Computed values

r²SCAN+rVV10 predicts that KNi2S2 (space group I4/mmm) has a calculated E_gap of 0.00 eV. Experiment gives it a band gap of 0 eV (a metal, no gap).

mTASK predicts that LiMgIr4Sn4 (space group Pmm2) (ε_biax = +1.5% in the (001) plane) has a calculated E_gap of 0.00 eV.

evGW0@r²SCAN gives Cu2CdHfSe4 (space group Aem2) a calculated E_gap of 0.64 eV.

HISS gives MnB (space group Cmcm) (+3% biaxial strain in the (001) plane) a calculated E_gap of 0.00 eV. In experiments on unstrained MnB (Pnma), the band gap is 0 eV (a metal, no gap).

HSE06 hybrid DFT gives Ni3FeS4 (space group I-42m) a calculated E_gap of 0.00 eV.

r2SCAN meta-GGA gives ZnHg4S4Se (space group P1) (at the lattice parameters of ZnCd4S4Se) a calculated E_gap of 0.16 eV.

HSE06 hybrid DFT predicts that Bi-IV (ε_biax = -0.75% in the (010) plane) has a calculated E_gap of 0.00 eV. When Bi (phase not stated) is measured, the band gap is 0.8 eV (monolayer, planar honeycomb bonded to SiC(0001), topologically nontrivial gap).

HSE06 hybrid DFT gives BeZn3Cd6S2Te8 (space group P1) a calculated E_gap of 1.58 eV.

HSE06 hybrid DFT gives CuAl8 (space group I4/mmm) (ε_biax = -1% in the (001) plane) a calculated E_gap of 0.00 eV.

HSE06 hybrid DFT gives InGa4NAs4 (space group R3m) a calculated E_gap of 0.00 eV.

M11 gives Zn2SnSiW2O12 (space group P-3) a calculated E_gap of 9.39 eV.

mBEEF predicts that Fe4Co (space group C2/m) has a calculated E_gap of 0.00 eV.

r2SCAN meta-GGA gives NiAs-type MgTe (space group P63/mmc) (+2% uniaxial strain along [11-20]) a calculated E_gap of 1.32 eV. In experiments on unstrained MgTe (zincblende, F-43m), the band gap is 3.4 eV (direct, low temperature).

DFT-LDA predicts that InSnSb (space group I4mm) (at the lattice parameters of InSnBi) has a calculated E_gap of 0.00 eV.

r²SCAN+rVV10 gives TiPt2Se3Te3 (space group P3m1) (on the lattice of HfPt2Se3Te3) a calculated E_gap of 0.00 eV.

r2SCAN meta-GGA gives K2TiN2 (space group P-3m1) (ε_biax = +2.4% in the (0001) plane) a calculated E_gap of 0.00 eV.

HSE06 hybrid DFT predicts that Ca3Hg3As2Sb (space group P-62m) has a calculated E_gap of 0.00 eV.

r2SCAN meta-GGA gives BeSe (space group P63/mmc) (under an applied pressure of 6 GPa) a calculated E_gap of 0.70 eV. Experiment gives BeSe (F-43m) at ambient pressure a band gap of 4.0 eV.

evGW@r²SCAN predicts that W3MoO12 (space group I4mm) (under an applied pressure of 12 GPa) has a calculated E_gap of 1.50 eV.

evGW0@r²SCAN predicts that BaYLiSe3 (space group Cmcm) has a calculated E_gap of 2.86 eV.

HSE06 hybrid DFT gives CdAl4Sb4Se (space group R3m) (+1.2% uniaxial strain parallel to [11-20]) a calculated E_gap of 1.50 eV.

HSE06+D3(BJ) predicts that cyclododecasulfur (S) has a calculated E_gap of 3.21 eV. Experimentally, S (Fddd) has a band gap of 2.65 eV (direct).

HSE06 hybrid DFT gives PdPt2NiGe2 (space group P3m1) (under an applied pressure of 4.5 GPa) a calculated E_gap of 0.00 eV.

rev-vdW-DF2 gives MnPt2Se6 (space group C2/m) (magnetic moments reversed on every other (001) plane) a calculated E_gap of 0.00 eV.